First-principles data

compound	symmetry	system	method	remark	result	measured
ScBiSe2Te	-	sheet	PBEsol	-	average nearest-neighbor distance 2.820 Å; vertical distance between the top and bottom atoms 6.790 Å; lattice parameter a 4.039 Å; mean Bi-site bond distance (CN = 6) 2.949 Å	-
ordered GaP0.4As0.4Sb0.2	Cm	-4.5% (001) biaxial strain	GFN1-xTB (tight binding)	-	mean atomic volume 23.0 Å³/atom	-
anatase-type SnO2	I41/amd	-	HSE06@PBE	-	calculated lowest direct band-gap energy E_dir 3.320 eV	SnO2 (rutile, P42/mnm): band gap = 3.6 eV (direct, low temperature)
ZrSn3C4	P-43m	+1.5% uniaxial strain along [001], other dimensions held	PBEsol	without LO-TO splitting	highest optical phonon frequency at Γ 682 cm-1	-
TaWMo2N4	P3m1	-	r2SCAN+rVV10	-	density of states within about 0.2 eV of the Fermi energy 0.678 states/eV per atom	-
Co6MoNb	P-6m2	-	LDA	doubtful	mean atomic volume 11.0 Å³/atom	-
Sr3RbAsSe2	P4/mmm	-	r2SCAN+rVV10	-	density of states within about 0.2 eV of the Fermi energy 0.208 states/eV per atom	-
MoZrS4	P-6m2	-	PBE	doubtful: it includes the strain energy of another functional's geometry	formation enthalpy -1.09 eV per atom	-
ordered Sn0.375Si0.625	P3m1	-	GFN1-xTB (tight binding)	-	compression modulus 66 GPa	-
NbNaO2	P63/mmc	-	PBE	-	compression modulus 148 GPa	-
ordered Ge0.7Si0.3	R3m	uniaxial strain ε = +4.5% along [0001]	PET-OMat-S (machine-learned potential)	-	strain energy 18.50 meV atom⁻¹; uniaxial stress (+ tensile, − compressive) 5.645 GPa	-
phi-In2Ag	-	-	PBE	-	mean atomic volume 23.4 Å³/atom	volume = 22.17 Å³/atom (diffraction)